Crystal; Symmetry; Case; Functional; Remark; Result; experimental value
monoclinic HfW₂TiSi₄; #6; -; DFT (r2SCAN); -; D(E) averaged from about 0.4 eV below to about 0.4 eV above EF 0.395 states/eV per atom; -
Y2SiS; I41/amd; neutral S interstitial, 32-atom cell; TM; -; D(E) averaged from about 0.4 eV below to about 0.4 eV above EF 0.240 states/eV per atom; -
tetragonal CaNiGa₆; #123; neutral gallium vacancy defect (VGa) (5-fold site), 32-atom cell, from the pure elements; DFT (r2SCAN); -; formation energy E_f 0.8 eV; -
monoclinic Li₂In₄Bi₂SeS₃; #5; -; hybrid DFT (HSE06); -; calculated band gap 0.0 eV; -
rhombohedral Sc₂InSe(112̄0) surface; #166; 5.4 Å film; DFT (LDA); -; D(E) averaged from about 0.2 eV below to about 0.2 eV above EF 0.887 states/eV per atom; -
rhombohedral Ba₂LaTaO₆; #148; tantalum-site antimony (SbTa), 1 in 4; SevenNet-l3i5 (machine-learned potential); -; ΔE_sub 4.7 eV; -
BaCaZn; -; (110)-oriented slab, about 11 Å thick, with La for the outermost Ba; DFT (PBEsol); -; "mean nearest-neighbour (NN) spacing 3.115 Å; out-of-plane distance between the outermost atoms 8.410 Å; first-neighbor distance from a substitutional site to the film's host atoms 3.073 Å"; -
CuBS2; I-42d; As substituting for Cu, 25% As; hybrid DFT (HSE06); -; "calculated widest gap in the density of states around EF 1.676 eV; calculated energy gap between occupied and unoccupied states 1.676 eV"; CuBS2 (I-42d): optical gap 3.61 eV (at an unstated temperature, by diffuse reflectance, on a powder)
cubic CaYAgCu; #216; -; SG4; -; D(E) averaged from about 0.4 eV below to about 0.4 eV above EF 0.696 states/eV per atom; -
RhTeCl; C2/m; -; optB88-vdW; -; calculated band gap 0.7 eV; band gap 0.7 eV (295 K, transmission EELS excitation onset)
monoclinic HfZr₂MoC₄(010) surface; #12; 6.4 Å film; PET-OMat-S (machine-learned potential); -; specific surface energy 2.7 J m⁻²; -
tetragonal TiPd₂Zn; #139; zinc-site cadmium (CdZn), 20% Cd; DFT (PBEsol); doubtful: the average over energy may be far from the value at the Fermi level itself, and can even change the other way; D(E) averaged from about 0.4 eV below to about 0.4 eV above EF 0.724 states/eV per atom; -
rhombohedral Co₂Sb₃(101̄1) surface; #167; 7.9 Å film; DFT (r2SCAN); -; "mean nearest-neighbour (NN) spacing 2.435 Å; film thickness measured between the outermost atomic centers 6.431 Å; minimum interatomic distance 2.371 Å"; -
tetragonal Zr₄O₄TeS₃; #107; -; TASK; -; calculated band gap 1.7 eV; -
orthorhombic Ir₅Rh(110) surface; #38; 3.5 Å film; DFT (r2SCAN); -; work function Φ 5.0 eV; -
AlGeTe3; Cmc21; sheet, 1 layer; hybrid DFT (HSE06); -; work function Φ 5.3 eV; -
monoclinic WMo₂Se₆; #8; 2D sheet, 1 layer; MACE-MPA-0+D3(BJ) (machine-learned potential); -; formation energy from the elements -0.6 eV atom⁻¹; -
hexagonal ScV₂B₆(101̄0) surface; #191; 13.6 Å film; hybrid DFT (HSE06); -; D(E) averaged from about 0.2 eV below to about 0.2 eV above EF 0.180 states/eV per atom; -
Zr4Zn3Al; P4/mmm; (110) surface, 10.8 Å film; SevenNet-l3i5 (machine-learned potential); -; specific surface energy 1.2 J m⁻²; -
tetragonal HfAuAg(110) surface; #123; 9.9 Å film; r2SCAN+SOC; -; work function Φ 4.5 eV; -
trigonal MgLaAu₂Zn₂(101̄0) surface; #164; 7.8 Å film; DFT (r2SCAN); -; work function Φ 3.8 eV; -
monoclinic Mg₄PdBi; #15; -; DFT (PBEsol); -; D(E) averaged from about 0.4 eV below to about 0.4 eV above EF 0.343 states/eV per atom; -
rhombohedral SnSi₈C(112̄0) surface; #160; 7.5 Å film; DFT (r2SCAN); doubtful: it includes the strain energy of another functional's geometry; specific surface energy 0.9 J m⁻²; -
orthorhombic SrNb₂O₆; #55; -; DFT (r2SCAN); doubtful; mh* (harmonic average over directions) 1.686 mₑ; -